DFT results

| formula | space group | system | measured | functional | remark | result |
|---|---|---|---|---|---|---|
| Mg2Cu4SnSi | P-3m1 | 2 + 2 superlattice | - | MACE-MPA-0 (machine-learned potential) | - | energy of formation -0.06 eV per atom |
| ordered Zr2CSe0.5S0.5 | P-6m2, no. 187 | 1/1 superlattice | - | PBEsol | - | volume 15.4 Å³ per atom |
| NiTa2 | Fm-3m | - | NiTa2 (I4/mcm): volume = 15.55 Å³/atom (diffraction) | PBEsol | - | volume 16.9 Å³ per atom |
| ordered SnS0.5Se0.25Te0.25 | Pm, no. 6 | - | - | PBEsol | - | energy of formation -0.40 eV per atom |
| tungsten telluride WTe2 | - | two-dimensional (2D) nanosheet, bilayer, one layer rotated by 180°, Te directly above W | - | rev-vdW-DF2 | - | electron affinity 3.85 eV |
| WSSe | - | two-dimensional (2D) nanosheet, parallel-stacked bilayer with Se in the hollow position | - | HSE06 | doubtful | ionization potential 5.99 eV |
| ordered In0.25Ga0.25Al0.5P | Pm, no. 6 | 3/3 superlattice | - | GFN1-xTB (tight binding) | - | volume 22.7 Å³ per atom |
| YCl | - | sheet, two layers, turned 180°, Cl over Cl | - | LDA | - | work function 5.03 eV |
| rubidium tin cadmium iodide Rb2SnCdI6 | P4/m, no. 83 | - | - | PBE0 | - | calculated band gap 2.24 eV |
| Sb2SSeI2 | Pmn21, no. 31 | - | - | PBE+D3(BJ) | - | energy of formation -0.51 eV per atom |
| Al2AsP | P-4m2 | - | - | r2SCAN | doubtful | mean electron mass 0.32 electron masses |
| Zn3SSeTe | Cm | - | - | PBE | - | calculated band gap 0.97 eV |
| Mn2AsP | P21/c | 2 + 2 superlattice | - | WC | doubtful: it includes the strain energy of another functional's geometry | energy of formation -0.50 eV per atom |
| AgAuNi2Pd2Sn2 | P3m1, no. 156 | 1/1 superlattice | - | MS2 | - | density of states within about 0.4 eV of the Fermi level 0.469 states/eV per atom |
| MoSSe | - | sheet, two layers, parallel, Se over a hollow | - | HSE06 | doubtful | ionization potential 6.18 eV |
| lithium bismuth tin oxide LiBiSn2O6 | R3, no. 146 | - | - | LDA | doubtful: it includes the strain energy of another functional's geometry | energy of formation -1.79 eV per atom |